According to DFT-PBE, a zinc-blende CdS(110) slab in F-43m (8.4 Å thick film) has a CBM depth below vacuum of 4.35 eV. As measured, CdS (P63mc) has an electron affinity of 4.8 eV (single crystal, photoemission).
According to r2SCAN+rVV10, a sheet of SnPtS4 in P2/m (2 layers) has a CBM depth below vacuum of 4.96 eV.
At the TPSS level, the (010) face of diaspore (HAlO2) in Pnma (7.1 Å thick film) shows a CBM depth below vacuum of 2.31 eV.
According to DFT-PBEsol, an ordered Ga0.4Al0.6Sb(100) slab in Imm2 (8.7 Å thick film) has a CBM depth below vacuum of 4.14 eV.
At the DFT-PBEsol level, a PtSeTe(11-20) slab in P3m1 (3.9 Å thick film) shows a CBM depth below vacuum of 4.15 eV.
At the PBE+D3(BJ) level, a freestanding sheet of P-AuBr (2 monolayers) shows a CBM depth below vacuum of 3.62 eV.
At the DFT (r2SCAN) level, a (110) slab of InSb (about 12 Å thick, with bismuth in place of the outermost antimony) shows a CBM depth below vacuum of 3.57 eV.
At the DFT-PBEsol level, a beta-LiGaO2(100) slab (8.1 Å thick film) shows a CBM depth below vacuum of 3.76 eV.
According to DFT-PBE, a freestanding sheet of ordered Sn0.5Ge0.5Se in Pmc21 (2 monolayers) (remark: doubtful) has a CBM depth below vacuum of 4.03 eV.
At the PBEsol+D3 level, a Zn3SeTe2(11-20) slab in P3m1 (4.3 Å thick film) shows a CBM depth below vacuum of 2.87 eV.
According to DFT (r2SCAN), a NaCl-type CaSe(110) slab (6.2 Å thick film) has a CBM depth below vacuum of 2.56 eV. As measured, CaSe (Fm-3m) has an electron affinity of 2.32 eV (temperature dependence of conductivity and thermionic emission).
At the DFT-PBEsol level, a wurtzite ZnO(10-10) slab (8.5 Å thick film) shows a CBM depth below vacuum of 4.84 eV. Experiment gives it an electron affinity of 4.6 eV (single crystal, (10-10) face, sputtered and annealed, extrapolated to time zero after annealing, ARUPS).
According to DFT-PBE, a TlSbPBr(11-20) slab in R3m (7.9 Å thick film) has a CBM depth below vacuum of 3.12 eV.
At the DFT-PBE level, the (110) surface of cubic BaCl2 in Fm-3m (12.9 Å film) shows a CBM depth below vacuum of 1.39 eV.
According to DFT (LDA), a freestanding sheet of SnSSe in Cm (1 monolayer) (remark: doubtful) has a CBM depth below vacuum of 5.50 eV.
According to DFT-PBEsol, a MgZnHgTe3(100) slab in Imm2 (11.2 Å thick film) has a CBM depth below vacuum of 4.01 eV.
According to vdW-DF2, the (110) surface of zinc-blende InP in F-43m (4.2 Å film) has a CBM depth below vacuum of 3.73 eV. Experimentally, the (110) surface of InP (F-43m) has an electron affinity of 4.4 eV ((110) face, derived from the photoelectric threshold).
At the RPBE level, a rutile HfO2(001) slab (6.4 Å thick film) shows a CBM depth below vacuum of 1.71 eV. In experiments on HfO2 (phase not stated), the electron affinity is 2.5 eV.
At the DFT-PBE level, an Ag2GeS3(010) slab in Cmc21 (6.9 Å thick film) shows a CBM depth below vacuum of 4.46 eV.
According to HSE06@PBE, a CsCl-type RbCl(110) slab (11.0 Å thick film) has a CBM depth below vacuum of 0.95 eV. Experimentally, RbCl (Fm-3m) has an electron affinity of 0.5 eV (film, photoelectric yield with synchrotron radiation).
According to DFT-PBEsol, a ScZnInO4(11-20) slab in R3m (5.1 Å thick film) has a CBM depth below vacuum of 3.69 eV.
According to r2SCAN+D3(BJ), a sheet of Bi5SbTe9 in Cm (1 layer) has a CBM depth below vacuum of 4.29 eV.
At the PBE+D3(BJ) level, a freestanding sheet of MoAsF in R3m (3 monolayers) (remark: doubtful) shows a CBM depth below vacuum of 5.61 eV.
According to DFT-PBEsol, an ordered CsCl0.2Br0.8(100) slab in I4/m (22.6 Å thick film) has a CBM depth below vacuum of 1.38 eV.